compound  symmetry  case  theory  remark  result  experiment
Cs8Mg4SbAs3I4  P1  -  LDA  -  theoretical VBM–CBM gap 1.04 eV  -
GeSiO4  P-421m  (001) surface, 11.2 Å film  PBE  -  electron affinity 5.39 eV  -
TiNb2MoN4  P-6m2  neutral Nb monovacancy, periodic cell with 32 atoms  PBE  -  spin polarisation in the vicinity of the Fermi level -1.43 %  -
zinc-blende CdTe  F-43m  -  HSE06@PBE  -  theoretical Eg (direct) 1.481 eV  band gap 1.44 eV
rutile-type silica (110) surface  -  t_film = 12.0 Å  RPBE  -  electron affinity 4.03 eV  SiO2 (amorphous): electron affinity 0.9 eV (298 K)
L12 Fe3Pt  Pm-3m  Mn substituting for Fe, 16.7% Mn  r²SCAN+rVV10  -  DOS within ~0.4 eV of EF 0.719 states/eV per atom; spin polarisation in the vicinity of the Fermi level -57.79 %; total magnetic moment per cell 19.04 Bohr magnetons; highest spin moment of any atom 3.643 Bohr magnetons  -
Pb2MoWO8  I-4  -  r²SCAN  doubtful: it includes the strain energy of another functional's geometry  alloy formation enthalpy from the I41/a parent compounds PbWO4 and PbMoO4 0.144 meV atom⁻¹  -
Sn3GeS6Se2  P1  -  r²SCAN  -  static k value 8.7  -
ordered Ga0.5Al0.5As  R3m  neutral As antisite on the Ga site (site 2 of 2), 32-atom cell, chemical potentials of the pure elements  LDA  doubtful: it includes the strain energy of another functional's geometry  formation enthalpy 1.99 eV  -
ordered CdS0.5Se0.5 (11-20) surface  P3m1  t_film = 4.2 Å  PBEsol  -  average nearest-neighbor distance 2.480 Å; film thickness measured between the outermost atomic centers 2.716 Å; shortest nearest-neighbor distance 2.447 Å  -
Ga6Al2P7As  P3m1  neutral Al monovacancy (next to 4 P), 48-atom cell, chemical potentials of the pure elements  r²SCAN  -  formation enthalpy 5.53 eV  -
CaPb  P4/mmm  -  PET-OMAD-S (machine-learned potential)  doubtful: the cell and its end members may not have kept one structure  enthalpy of mixing ΔH_mix with respect to pure Fm-3m calcium and Fm-3m lead -572.4 meV atom⁻¹  -
gallium tantalate (010) surface  Pmc2_1  t_film = 5.0 Å  PBE  -  average nearest-neighbor distance 1.960 Å; film thickness measured between the outermost atomic centers 5.284 Å; shortest nearest-neighbor distance 1.930 Å  -
WTa (010) surface  Cmmm  t_film = 13.7 Å  PBE  -  DOS within ~0.2 eV of EF 0.819 states/eV per atom  -
Al3GaN4  P-43m  -  rSCAN  doubtful: it includes the strain energy of another functional's geometry  alloy formation enthalpy from the F-43m parent compounds GaN and AlN 0.181 meV atom⁻¹  -
Si4GeC3  P-43m  neutral Si monovacancy, periodic cell with 32 atoms  r²SCAN  -  DOS within ~0.4 eV of EF 0.108 states/eV per atom  -
ordered Mg0.5Zn0.5O (11-20) surface  P3m1  t_film = 8.2 Å  PBE  -  E_vac − E_VBM 5.74 eV  -
Bi4AsTe4I (010) surface  C2/m  t_film = 8.7 Å  PBE  -  average nearest-neighbor distance 2.910 Å; film thickness measured between the outermost atomic centers 7.967 Å; shortest nearest-neighbor distance 2.833 Å  -
MnAl12  Im-3  -  r²SCAN  -  V/N 15.6 Å^3/atom  -
Ni3Cu2Al5 (110) surface  P4/mmm  t_film = 4.1 Å  WC  doubtful: it includes the strain energy of another functional's geometry  surface energy γ 1.77 J m⁻²  -
hafnium diselenide  -  Br incorporated on the Se sublattice in a sheet, 4.17% Br doping  PBEsol  -  theoretical largest gap near EF 0.463 eV; theoretical HOMO-LUMO gap 0.000 eV  -
ZrPtS2Se2  Pm  sheet, 1 layer  PBE+D3(BJ)  -  cleaving energy 0.50 J m⁻²  -
molybdenum  -  (001)-oriented film, ~11 Å thick  PBEsol  -  length of lattice vector a 3.128 Å; average nearest-neighbor distance 2.653 Å; thickness between the outermost atoms 9.092 Å  -
Al2In2Sb3As  Cmm2  -  MACE-MPA-0 (machine-learned potential)  -  GH 21.36 GPa; Hill Young's modulus EH 55.84 GPa; alloy formation enthalpy from the P-43m parent compounds In4Sb3As and Al4Sb3As 7.245 meV atom⁻¹; Poisson's ratio from the Hill-averaged bulk and shear moduli 0.307; empirical-model Hv 3.226 GPa; polycrystalline P-wave velocity 3.986 km/s  -